Computed values

## 2H-CdI2
HSE06@PBE results
calculated band gap: 3.1 eV
observed: band gap 3.48 eV (an indirect gap, at 77 K, by optical absorption, on a single crystal)

## Y2ZnS4 [Fd-3m], neutral S vacancy, 28-atom cell, from the pure elements
DFT-LDA results
remark: doubtful: it includes the strain energy of another functional's geometry
defect formation energy: 4.2 eV